First-principles data

Within r2SCAN, CaGd4O7 (#2) is found to have a formation enthalpy of -3.60 eV/atom. Within r2SCAN, Hg8Pb3 (#2) is found to have a formation enthalpy of 0.02 eV/atom. Nb2AuAl3 (#123) was studied in rev-vdW-DF2, where its formation enthalpy equals -0.29 eV/atom. Within r2SCAN, Mo3Mn3C (#227) is found to have a formation enthalpy of -0.05 eV/atom. Ca4Os6O19 (#197) was studied in r2SCAN, where its formation enthalpy equals -1.78 eV/atom. Ti4CuGa5 (#83) was studied in r2SCAN, where its formation enthalpy equals -0.45 eV/atom. Within r2SCAN, Rh3Se8 (#148) is found to have a formation enthalpy of -0.46 eV/atom. Within PBEsol, Cs8NaAu6 (R-3) is found to have a formation enthalpy of -0.14 eV/atom. Pd2Cu5Ga (P4/mmm) was studied in r2SCAN, where its formation enthalpy equals -0.21 eV/atom. Y2ReO5 (#85) was studied in r2SCAN, where its formation enthalpy equals -3.08 eV/atom. Y4Au3Ge (#25) was studied in r2SCAN, where its formation enthalpy equals -0.95 eV/atom. KAsTeO6 (#74) (NSP calculation) was studied in r2SCAN, where its formation enthalpy equals -1.37 eV/atom. Within r2SCANh, Pb4Hf3TiO12 (#6) is found to have a formation enthalpy of -2.71 eV/atom. PtAg2 (#164) was studied in r2SCAN, where its formation enthalpy equals -0.06 eV/atom. SrNi2As2 (I4/mmm) was studied in r2SCAN, where its formation enthalpy equals -0.73 eV/atom. Within r2SCAN, Sm2ReO5 (#85) is found to have a formation enthalpy of -3.05 eV/atom. Within r2SCAN, BaY4Si5O17 (#11) is found to have a formation enthalpy of -3.47 eV/atom. Within r2SCAN+U, Zn2V4O9 (#2) is found to have a formation enthalpy of -2.25 eV/atom. heideite (FeTi2S4) was studied in r2SCAN, where its formation enthalpy equals -1.33 eV/atom. Within r2SCAN, PaAs (#225) is found to have a formation enthalpy of -1.21 eV/atom. MgFe(CO3)2 (#148) was studied in r2SCAN+U, where its formation enthalpy equals -1.96 eV/atom. Ba2Pd2Sn (#71) (NSP calculation) was studied in r2SCAN, where its formation enthalpy equals -0.70 eV/atom. Within r2SCAN, ScRu2 (P63/mmc) is found to have a formation enthalpy of -0.41 eV/atom. Within r2SCAN, Co2FeAl (#225) is found to have a formation enthalpy of -0.40 eV/atom. In the lab, Co2FeAl (alloy, Pm-3m) shows a formation enthalpy of -90 kJ/mol (298 K, high-temperature direct synthesis calorimetry). Within r2SCAN, KGdO2 (#166) is found to have a formation enthalpy of -2.92 eV/atom. AgIn2AsS2 (I-4m2) was studied in HSE06, where its formation enthalpy equals -0.46 eV/atom. SrTh2Te5 (#14) was studied in r2SCAN+rVV10, where its formation enthalpy equals -1.59 eV/atom. GaThSbO6 (#149) was studied in r2SCAN, where its formation enthalpy equals -2.58 eV/atom. Within r2SCAN, Y2PtSe (#194) is found to have a formation enthalpy of -1.61 eV/atom. BaMoTeO5F2 (#14) was studied in r2SCAN, where its formation enthalpy equals -2.43 eV/atom. Within r2SCAN, CaIn5O8 (#216) is found to have a formation enthalpy of -1.96 eV/atom. Within r2SCAN, Pd6AuTe (#225) is found to have a formation enthalpy of -0.15 eV/atom.